crystal	symmetry	system	functional	remark	result	measured
Co4Pt2Ni2Al3Si	Fmm2	-	r2SCAN	doubtful: the cell isn't fully relaxed	net magnetic moment 0.29 μB/atom	-
ScTiO	P4/nmm	-	r2SCAN	-	density of states within about 0.2 eV of the Fermi level 0.714 states/eV per atom; Drude plasma energy (mean over directions) 3.936 eV; Drude plasma energy (in the basal plane) 4.086 eV; Drude plasma energy (along c) 3.617 eV; resistivity times mean free path, ρλ (mean over directions) 11.36 10⁻¹⁶ Ω m²; resistivity times mean free path, ρλ (in the basal plane) 10.77 10⁻¹⁶ Ω m²	-
SiBr2Cl	C2/m	under 1 GPa pressure	BEEF-vdW	without LO-TO splitting	highest zone-center phonon frequency 573 cm-1	-
ZrPt2S2Te4	P3m1	+2.25% biaxial strain in the (0001) plane	BEEF-vdW	-	density of states within about 0.2 eV of the Fermi level 0.473 states/eV per atom; energy relative to the unstrained cell 6.689 meV/atom; mean in-plane stress, positive in tension 1.859 GPa	-
Rb2LaBiTe3S	Pm	-	PET-OMAD-S (machine-learned potential)	-	formation energy -1.04 eV/atom	-
Si3Sn	C2/m	-	r2SCAN	-	lowest optical phonon at the zone centre (negative if imaginary) 57.51 cm⁻¹	-
PtNiSi4	R-3m	-	PET-OMat-S (machine-learned potential)	-	elastic constant C44 19.21 GPa; Poisson's ratio (Hill average) 0.431; longitudinal speed of sound in a polycrystal 4.898 km/s; transverse speed of sound in a polycrystal 1.704 km/s; elastic Debye temperature 234.2 K	-
CsSc2F7	Cmmm	-	r2SCAN	-	mean electron effective mass 2.53 m_e	-
LiLa2NbO6	P21/c	+4.5% shear strain between [001] and [010]	r2SCANh	-	calculated band gap 4.86 eV	-
BaCa8As6	R-3	-	PBEsol	-	elastic Debye temperature 254.6 K	-
InAl5P4Bi2	P3m1	-	LDA	-	formation energy -0.26 eV/atom	-
Bi2O2Se	I4/mmm	-	PBEsol	doubtful: two programs disagree under PBEsol	mean lattice thermal conductivity at 300 K 2.813 W/(m K); lattice thermal conductivity across the c axis at 300 K 3.421 W/(m K); lattice thermal conductivity along the c axis at 300 K 1.598 W/(m K); mean lattice thermal conductivity at 300 K with a single isotope of each element 2.833 W/(m K)	thermal conductivity 1 W/(m K) (polycrystal, 295 K, measured total), thermal conductivity 1.74 W/(m K) (single crystal, in the basal plane, 300 K, frequency-domain thermoreflectance), thermal conductivity 0.92 W/(m K) (single crystal, along c, 300 K, frequency-domain thermoreflectance)
Ir2AuZn3	Cmmm	-	SOGGA	-	formation energy -0.18 eV/atom	-
Zn2SbTe	Amm2	same cell size and shape as Cu2SbTe	LDA+SOC	-	calculated band gap 0.00 eV	-
TiRhCuAl	F-43m	-	HSE06	-	bulk modulus 176 GPa	-
MgZnSeS	P1	(001) biaxial strain, ε = +1.2%	r2SCAN	without LO-TO splitting	highest zone-center phonon frequency 348 cm-1	-
Al4B2N4AsP	Cm	-	r2SCAN	-	formation energy -0.88 eV/atom	-
TiZr	Pmma	-	HSE06	-	density of states within about 0.2 eV of the Fermi level 0.649 states/eV per atom	-
Mg2Zn2STe3	Pmm2	ε = +3% along [100], all other strain components zero	PBEsol	-	energy relative to the unstrained cell 5.465 meV/atom; uniaxial stress, positive in tension 2.042 GPa	-
vacancy-ordered double perovskite Cs2HfBr6	Fm-3m	-	HSE06	-	calculated smallest direct gap 4.524 eV	-
ZnHgGe2O6	R3	-	HSE12+SOC	-	calculated smallest direct gap 3.048 eV; hole mass (harmonic mean over directions) 1.530 m_e	-
Mg3Rh2Ir	Cmmm	-	PBEsol	-	volume 14.7 Å³/atom	-
Rh8CuAu	P4/m	-	rMS-RPBEl	-	volume 13.8 Å³/atom	-
SrZnO2	Cmcm	-	BEEF-vdW	-	formation energy -2.17 eV/atom	-